First-principles data

## orthorhombic Hf2SnSe6 (Immm)
SevenNet-0 (machine-learned potential) results
remark: doubtful: it relaxed to a cell whose proportions differ from the given one's by over 8%
polycrystalline shear modulus in the Voigt-Reuss-Hill approximation: 17.56 GPa
Hill Young's modulus EH: 49.07 GPa

## 3C-silicon carbide
PET-MAD-S 1.6+D3(BJ) (machine-learned potential) results
polycrystalline shear modulus in the Voigt-Reuss-Hill approximation: 174.2 GPa
Hill Young's modulus EH: 408.3 GPa
second-order elastic constant C11: 359.8 GPa
second-order elastic constant C12: 131.7 GPa
second-order elastic constant C44: 231.3 GPa
Poisson's ratio (Voigt–Reuss–Hill average): 0.172
measured: shear modulus 191 GPa (β), Young's modulus 480 GPa (β (3C), single crystal, whiskers, along whisker axis), C11 390 GPa (cubic), C12 142 GPa (zinc blende (3C, beta), quoted earlier experiment), C44 256 GPa (cubic), Poisson's ratio 0.16 (β, cubic, polycrystal, chemical vapor deposited)

## wurtzite indium antimonide (P6_3mc)
DFT-PBEsol results
remark: doubtful
polycrystalline shear modulus in the Voigt-Reuss-Hill approximation: 18.89 GPa
Hill Young's modulus EH: 49.41 GPa
second-order elastic constant C11: 69.31 GPa
second-order elastic constant C12: 35.05 GPa
second-order elastic constant C13: 22.79 GPa
second-order elastic constant C33: 85.35 GPa
measured: InSb (F-43m): shear modulus 22.1 GPa (isotropic average of measured elastic constants); InSb (zincblende, F-43m): Young's modulus 61.9 GPa (isotropic polycrystal average)

## orthorhombic ordered Cd0.5Hg0.5S0.5Se0.5 (Pmm2)
MACE-MPA-0 (machine-learned potential) results
polycrystalline shear modulus in the Voigt-Reuss-Hill approximation: 13.11 GPa
Hill Young's modulus EH: 35.73 GPa
Poisson's ratio (Voigt–Reuss–Hill average): 0.363
polycrystalline longitudinal sound velocity: 3.146 km/s
transverse acoustic velocity vT in polycrystalline form: 1.461 km/s
ΘD (elastic): 160.1 K